Simulation summary

MgYAuCd intermetallic [F-43m]
functional: DFT (PBE)
volume: 21.9 Å³ per atom

calcium vanadium nickel oxide (Ca5V4NiO15) [P-3m1]
functional: PBE+U
volume: 11.6 Å³ per atom

Al4PAs3 [Pmm2]
functional: AM05
volume: 22.5 Å³ per atom

Al3P2As [P3m1], -0.75% uniaxial strain along [0001]
functional: GFN1-xTB (tight binding)
volume: 21.4 Å³ per atom

Ga5AlN6 [R3], -0.8% biaxial strain in the (0001) plane
functional: r2SCAN meta-GGA
volume: 11.1 Å³ per atom

PtPd2NiSi4 [Pm], at 6 GPa
functional: DFT (PBE)
volume: 14.1 Å³ per atom

aluminum gallium arsenide (AlGaAs2) [F-43m]
functional: MACE-MPA-0 (machine-learned potential)
volume: 23.5 Å³ per atom

platinum zinc oxide (PtZnO2) [P4/nmm], -1.5% biaxial strain in the (001) plane
functional: rev-vdW-DF2
volume: 12.2 Å³ per atom

AlB7N8 [Cmm2], -3% uniaxial strain along [001]
functional: GFN1-xTB (tight binding)
remark: doubtful: it relaxed to a cell whose proportions differ from the given one's by over 8%
volume: 10.1 Å³ per atom

Al3GaAs3Sb [R3m]
functional: GFN1-xTB (tight binding)
volume: 23.2 Å³ per atom

HfTeF2 [P4/mmm], +2% biaxial strain in the (001) plane
functional: DFT (PBEsol)
volume: 23.9 Å³ per atom

CuCrTiS4 [Imma], +0.5% biaxial strain in the (100) plane
functional: DFT (PBEsol)
volume: 16.9 Å³ per atom

B2 RuTi [Pm-3m], at 7.5 GPa
functional: r2SCAN meta-GGA
volume: 14.0 Å³ per atom
measured: RuTi (Pm-3m) at ambient pressure: volume 14.42 Å³/atom (diffraction)

Fe7Ru [P-6m2], at 4 GPa
functional: LDA+SOC
volume: 9.9 Å³ per atom

SiGe [P63/mmc]
functional: GFN1-xTB (tight binding)
volume: 18.6 Å³ per atom

Cd3Se2Te [Cmc21]
functional: PET-OMAD-S+D3(BJ) (machine-learned potential)
volume: 29.0 Å³ per atom

scandium gallium oxide (ScGaO3) [Pnma]
functional: r2SCAN meta-GGA
volume: 10.1 Å³ per atom

YNi3 intermetallic [Pm-3m]
functional: DFT (PBEsol)
volume: 13.7 Å³ per atom
measured: YNi3 (R-3m): volume 14.57 Å³/atom (diffraction)

Sn2Si3C5 [P3m1]
functional: optB88-vdW
volume: 12.8 Å³ per atom

Ag2InSn intermetallic [P-6m2], +0.75% uniaxial strain along [0001]
functional: DFT (PBE)
volume: 22.2 Å³ per atom

WSSe [P3m1], +1.5% uniaxial strain along [11-20]
functional: PET-MAD-S 1.6+D3(BJ) (machine-learned potential)
volume: 19.5 Å³ per atom

Ni2In-type Mg2Ge
functional: DFT (PBEsol)
volume: 19.2 Å³ per atom

SnSiO4 [Pc], +1% biaxial strain in the (001) plane
functional: r2SCAN meta-GGA
volume: 15.9 Å³ per atom

Mg3CdO4 [Pm-3m], -2% biaxial strain in the (001) plane
functional: BLYP
volume: 11.1 Å³ per atom

PbSiGe2 [P3m1], -0.8% biaxial strain in the (0001) plane
functional: DFT (PBEsol)
volume: 26.1 Å³ per atom

zinc blende MgSe
functional: r2SCAN+D4
volume: 26.0 Å³ per atom

In4Te2SeS [Fmm2], +2% biaxial strain in the (010) plane
functional: PET-OMat-S (machine-learned potential)
volume: 32.1 Å³ per atom

AuSn8Sb [C222]
functional: DFT (PBE)
volume: 28.3 Å³ per atom

CaCN2 [R-3m], +1.2% uniaxial strain along [11-20]
functional: PET-OMat-S (machine-learned potential)
volume: 15.0 Å³ per atom
measured: unstrained CaCN2 (R-3m): volume 14.54 Å³/atom (diffraction)

ZrTiO4 [Pc]
functional: DFT (PBEsol)
volume: 10.8 Å³ per atom

zirconium chloride (ZrCl3) [P-31m]
functional: vdW-DF-C09
volume: 23.4 Å³ per atom
measured: ZrCl3 (C2/m): volume 40.84 Å³/atom (diffraction)

rock salt YSb [Fm-3m]
functional: r2SCAN meta-GGA
volume: 30.0 Å³ per atom
measured: volume 29.28 Å³/atom (diffraction)